[r2SCAN] MnNiZn6 intermetallic [P4/mmm]: average volume per atom = 13 Å3/atom
[r²SCAN+rVV10] C14H8O2N2Br2 [P-1]: average volume per atom = 11 Å3/atom; vs experiment: volume 11.17 Å³/atom (153 K, diffraction)
[r2SCAN] Pd8InGa2 intermetallic [Immm]: average volume per atom = 16 Å3/atom
[r²SCAN+rVV10] cesium neptunium oxide Cs4NpO5 [I4/m]: average volume per atom = 24 Å3/atom
[r2SCAN] thorium platinum silicide ThPt3Si [I4mm]: average volume per atom = 18 Å3/atom
[r2SCAN] Ti9ZnGa2 intermetallic [P4/mmm]: average volume per atom = 16 Å3/atom
[r2SCAN] LiGaOS [Pmc21]: average volume per atom = 16 Å3/atom
[r2SCAN] ScHf5Ru4 [P4/mmm]: average volume per atom = 18 Å3/atom
[r2SCAN] ScHfZn3 intermetallic [Cmcm]: average volume per atom = 18 Å3/atom
[r2SCAN] La3RhSn2 intermetallic [Pnma]: average volume per atom = 30 Å3/atom
[r2SCAN] Zr4IrPd intermetallic [Cmmm]: average volume per atom = 20 Å3/atom
[r2SCAN] TiRhIr4 intermetallic [Cmmm]: average volume per atom = 14 Å3/atom
[r2SCAN] yttrium nickel germanide Y2Ni5Ge3 [Cmc21]: average volume per atom = 15 Å3/atom
[r2SCAN] Ag2Au3Zn8 intermetallic [C2/m]: average volume per atom = 16 Å3/atom
[r²SCAN+rVV10] cesium lanthanum bismuth telluride Cs3La2BiTe6 [C2/m]: average volume per atom = 42 Å3/atom
[r2SCAN] Hf2ZrNiPd3As4 [Pm]: average volume per atom = 17 Å3/atom
[r²SCAN+rVV10] sodium zinc indium chloride NaZnInCl6 [P-31c]: average volume per atom = 24 Å3/atom
[r2SCAN] hafnium cobalt arsenide Hf3Co4As4 [Pm]: average volume per atom = 16 Å3/atom
[r2SCAN] ordered CaAuIn0.5Al1.5 [Cm]: average volume per atom = 21 Å3/atom
[r2SCAN] neptunium plutonium nitride NpPuN3 [C2/m]: average volume per atom = 15 Å3/atom
[r²SCAN+rVV10] MgS [Pm-3n]: average volume per atom = 28 Å3/atom; vs experiment: MgS (Fm-3m): volume 17.61 Å³/atom (diffraction)
[r2SCAN] titanium sulfide Ti3S [P42/n]: average volume per atom = 15 Å3/atom
[r2SCAN] lithium tantalum oxide LiTa6O15 [Pmc21]: average volume per atom = 13 Å3/atom
[r²SCAN+rVV10] barium uranium plutonium sulfide Ba3U2PuS9 [C2/m]: average volume per atom = 28 Å3/atom
[r²SCAN+rVV10] BaB2Se4 [Cccm]: average volume per atom = 24 Å3/atom
[r2SCAN] SrAcGa3 intermetallic [Cmcm]: average volume per atom = 28 Å3/atom
[r2SCAN] hafnium niobium arsenide HfNb2As [Cmcm]: average volume per atom = 18 Å3/atom
[r2SCAN] V2Pd5Pt intermetallic [Pbam]: average volume per atom = 15 Å3/atom
[r²SCAN+U] plutonium molybdenum fluoride PuMoF6 [C2/m]: average volume per atom = 14 Å3/atom
[r2SCAN] LaIn3 intermetallic [P63/mmc]: average volume per atom = 27 Å3/atom
[r²SCAN+rVV10] Ra3NCl3 [C2/m]: average volume per atom = 35 Å3/atom
[r2SCAN] La2MgGa3Al4 intermetallic [P-4m2]: average volume per atom = 21 Å3/atom